Crystal	Space group	Case	Theory	Remark	Magnetization M [μ_B/atom]	measured
tetragonal NiCoAl2	P4/mmm	on the lattice of RuCoAl2	GGA-PBEsol	-	0.1	-
monoclinic LiFeP2O7	P21	-	r²SCAN	-	0.0	-
tetragonal MnO2	P42nm	+3% biaxial strain in the (001) plane, other dimensions held	r²SCAN	-	0.0	-
hexagonal VCu4In	P63mc	-	GGA-PBE	-	0.4	-
Mn2Co3Ni3	Pmm2	-	GGA-PBE	-	0.9	-
Zn2Cr3SbO8	C2/m	-	r²SCAN	-	0.2	-
cubic TiCo	Pm-3m	-	TPSS	not the ground state; doubtful	0.4	-
NiPt	R-3m	-1.2% uniaxial strain along [0001]	GGA-PBEsol	-	0.5	unstrained Ni0.5Pt0.5 (alloy, Fm-3m): saturation moment per atom = 0.22 μB (average moment per atom)
V2Ir2O7	Fd-3m	-	PBE+U	-	0.3	-
trigonal Ag14Fe2O9	P-3	-	r²SCAN	-	0.0	-
tetragonal Ti2CoCu	P4/mmm	-	BLYP	-	0.1	-
hexagonal HfMn6Sn6	P6/mmm	spins ferromagnetic	MS2	-	1.0	-
A15 V3Ga	Pm-3n	-	SCAN	-	0.4	-
orthorhombic FePtPdNi	Pmmm	-	GGA-PBEsol	-	1.2	-
rhombohedral CoCu	R-3m	-	LDA	-	0.8	-
hexagonal CoAg2Cu	P-6m2	-0.5% biaxial strain in the (0001) plane	GGA-PBE	-	0.4	-
Sc2RuFeO6	R3	-	vdW-DF-cx	-	0.4	-
rhombohedral Cu2Sc3GaO8	R-3m	-	GGA-PBE	-	0.1	-
tetragonal Mn6RuPdN2	P4/mmm	-0.75% biaxial strain in the (001) plane	GGA-PBE	doubtful	1.2	-
CuMn2InTe4	I-42m	-	PBEsol+U	-	0.0	-
tetragonal KNaNiF4	I4mm	-	rev-vdW-DF2+U	-	0.3	-
B2 CoFe	-	-	AM05	-	2.2	saturation moment per atom = 2.35 μB (CsCl type (B2), atomically ordered)
PdCo3	R-3m	-	r²SCAN	-	1.5	-
orthorhombic EuRh2Zn10	Cmcm	-	PBE+U	-	0.6	-